Simulation summary

Q: What does DFT-HSE06 give for potassium cuprate(III) (Cmcm)?
A: The calculated VBM–CBM gap is 2.97 eV.

Q: What does r2SCAN+U give for Sr2CoGe2O7 (C2/c)?
A: The largest atomic magnetic moment is 2.49 μB, the magnetization is 0.00 T and the E(lowest non-FM order) − E(FM) is -3 meV per magnetic atom.
Experiment gives Sr2CoGe2O7 (P-421m) an ordered moment of 2.81 μB (for Co, 2.5 K, neutron powder diffraction) and a saturation moment per atom of 0.275 μB (in a saturating field, along c, 1.4 K, pulsed-field magnetization).

Task: estimate the DFT-r2SCAN result for the (11-23) surface of LaFe2H6 (P6/mmm).
Answer: γ_surf 1.08 J/m²

Q: What does r2SCAN+U give for Cu₅FeO₈ (P1̄)?
A: The formation energy per atom is -0.73 eV per atom.

Q: What does DFT-r2SCAN give for Ti₃S₄(201̄) (C2/m)?
A: The work function Φ is 4.21 eV.

Task: estimate the a photovoltaic cell's simulation (drift-diffusion, with HSE06's gap and AMSET on r2SCAN's bands) result for Cd₃Te₂S (P3m1).
Answer: light-to-electricity conversion efficiency under the lamp 0.1 %, FF (lamp illumination) 27 %, short-circuit photocurrent normalised to incident optical power from the lamp 263 mA/W and open-circuit photovoltage under lamp light 0.01 V

Task: estimate the DFT-HSE06 result for anti-Ruddlesden–Popper Ba₄As₂O (I4/mmm).
Answer: calculated minimum direct band gap 1.23 eV and calculated fundamental gap including spin–orbit effects 1.13 eV

Q: What does DFT-r2SCAN give for InTi₄N₃(101̄1) (P6₃/mmc)?
A: The γ_surf is 1.88 J/m².

Q: What does AMSET (on r2SCAN's bands) give for InAl₄Sb₅ (Imm2)?
A: The electron mobility (μ_e) of the cell's absorber is 480.0 cm2/V·s and the hole mobility (μ_h) of the cell's absorber is 433.6 cm2/V·s.

Q: What does r2SCAN+rVV10 give for GdHfF₇ (P2₁) (remark: the magnetic order is undecided)?
A: The net spin moment is 0.00 μ_B/atom.

Q: What does DFT-HSE06 give for Li₄Ca(BO₃)₂ (Pnnm)?
A: The net spin moment is 0.00 μ_B/atom.

Task: estimate the DFT-HSE06 result for Zn₂Al₂S₅ (P2₁).
Answer: calculated VBM–CBM gap 4.31 eV